Computed values

PBEsol predicts that ordered Hg0.5Zn0.5S (P3m1) has a volume per atom of 22.2 Å³ per atom.
MEAM (force field) gives nickel trialuminide (R-3m) a volume per atom of 14.7 Å³ per atom.
LDA predicts that Na4SeSO8 (F222) has a volume per atom of 12.6 Å³ per atom.
PET-MAD-S 1.6 (machine-learned potential) gives L10 PdAu (P4/mmm) a volume per atom of 16.3 Å³ per atom.
PBEsol gives ZnCdTi3O8 (R3m) a volume per atom of 11.9 Å³ per atom.
CHGNet 0.3.0+D3(BJ) (machine-learned potential) gives MoSeS (Pm) a volume per atom of 18.5 Å³ per atom.
optB88-vdW gives WTiO4 (Cmmm) a volume per atom of 11.0 Å³ per atom.
EAM (force field) gives Fe2CoAl (P4/mmm) (remark: doubtful: it relaxed to a cell whose proportions differ from the given one's by over 8%) a volume per atom of 12.4 Å³ per atom.
PBEsol predicts that HfCoIrSi2 (Cmme) has a volume per atom of 14.1 Å³ per atom.
PBE predicts that Ge2N2O (Cmc21) has a volume per atom of 14.3 Å³ per atom. Experimentally, it has a volume of 13.68 Å³/atom (diffraction).
PET-OMat-S (machine-learned potential) predicts that Ir4C (Pm-3m) has a volume per atom of 13.5 Å³ per atom.
PBE predicts that ordered Ga0.5Al0.375In0.125N (R-3m) has a volume per atom of 9.7 Å³ per atom.